Compound & Symmetry & Case & Theory & Remark & Result & expt. \\
\hline
Y2AuGe & Amm2 & - & GGA-PBEsol & without LO-TO splitting & maximum zone-center phonon frequency (no LO-TO splitting) 188 cm-1 & - \\
wurtzite cadmium sulphide & - & - & r2SCAN+D3(BJ)-ATM & - & static relative permittivity 8.7 & static permittivity 8.9 (hexagonal, single crystal) \\
Sc3In3GaN7 & R3m & +1% biaxial strain in the (0001) plane, other dimensions held & GGA-PBEsol & doubtful & relative permittivity ε_r (electronic contribution, averaged over directions) 10.40; static refractive index n(0) averaged over directions 3.225 & - \\
In2NP & P3m1 & -1.5% biaxial strain in the (0001) plane & GGA-PBEsol & - & strain energy per atom 4.170 meV/atom; average in-plane stress (σ_xx + σ_yy)/2 (tensile > 0) -2.335 GPa & - \\
CoIn2 & P4/mmm & - & HSE06 & - & stiffness matrix element C13 59.65 GPa; stiffness matrix element C33 243.5 GPa; stiffness matrix element C44 32.92 GPa; ν_H 0.292; polycrystalline longitudinal sound velocity 4.485 km s⁻¹; transverse elastic wave velocity in the polycrystal 2.432 km s⁻¹ & - \\
Ac2Lu2Te5S & Cm & -2.4% biaxial strain in the (010) plane & HSE06 & - & atomic volume 31.8 Å3/atom & - \\
HfPt3 & Pm-3m & on the lattice of VPt3 & r²SCAN & - & density of states within about 0.2 eV of the Fermi energy 0.054 states/eV per atom & - \\
Al2O3 & Cmc21 & +2% biaxial strain in the (001) plane & r²SCAN & - & atomic volume 13.5 Å3/atom & unstrained Al2O3 (R-3c): volume 8.50 Å³/atom (diffraction) \\
CdHfO3 (cadmium hafnate) & R-3 & +0.8% biaxial strain in the (10-10) plane & HSE06 & - & atomic volume 13.3 Å3/atom & - \\
Al3P2Sb & P3m1 & -0.8% uniaxial strain along [11-20] & TPSS & - & atomic volume 23.4 Å3/atom & - \\
ScV3O4Br4 & Fmm2 & - & r2SCAN+D3(BJ) & - & maximum phonon frequency at Γ (simulation cell) 669.2 cm-1; largest on-site spin moment 1.653 Bohr magnetons; mixing enthalpy with respect to Pmmn ScOBr and Pmmn VOBr 5.820 meV/atom & - \\
Ca5NbO6 & C2/m & - & AM05 & - & formation energy from the elements -2.73 eV per atom & - \\
ordered Ga0.5Al0.5Sb & Pmn21 & - & r²SCAN & - & harmonic mean of the directional hole effective masses 0.160 m_0 & - \\
Ca2TiGeO6 & Fm-3m & - & PET-OMat-S (machine-learned potential) & - & compression modulus 176 GPa & - \\
Al2GaAsP2 & I-4m2 & - & HSE06 & - & atomic volume 21.3 Å3/atom & - \\
BaSiO3 & R-3m & - & r2SCAN+D4 & - & static relative permittivity 20.3 & BaSiO3 (P212121): static permittivity 11.1 (polycrystal, 92.4% dense, Hakki-Coleman resonator) \\
NiSc & Cmcm & - & GGA-PBEsol & - & compression modulus 105 GPa & - \\
AlTaO4 (aluminium tantalate) & C2/m & - & HSE06 & - & calculated smallest direct gap 6.155 eV & - \\
AgAuHgSiSeTe3 & P1 & - & PET-OMAD-S (machine-learned potential) & - & formation energy from the elements -0.06 eV per atom & - \\
V3MoN4 & P-6m2 & - & PBEsol+DMFT & - & largest lasting magnetic moment of any d shell in the paramagnetic regime 0.080 Bohr magnetons; largest equal-time local magnetic moment of any d shell 1.672 Bohr magnetons; quasiparticle mass renormalization 1.198 & - \\
V3NbN4 & I4/mmm & - & mBEEF & - & density of states within about 0.2 eV of the Fermi energy 0.788 states/eV per atom & - \\
CaThBr6 & C2/m & - & rev-vdW-DF2 & - & harmonic mean of the directional hole effective masses 1.815 m_0 & - \\
Hf2NbAu & P4/mmm & - & PET-MAD-S 1.6 (machine-learned potential) & - & compression modulus 127 GPa & - \\
MgZr2Rh & P4mm & +1% uniaxial strain along [110] & WC & - & density of states within about 0.2 eV of the Fermi energy 0.520 states/eV per atom; mean Fermi velocity ⟨v_F⟩ 3.887 10⁵ m/s & - \\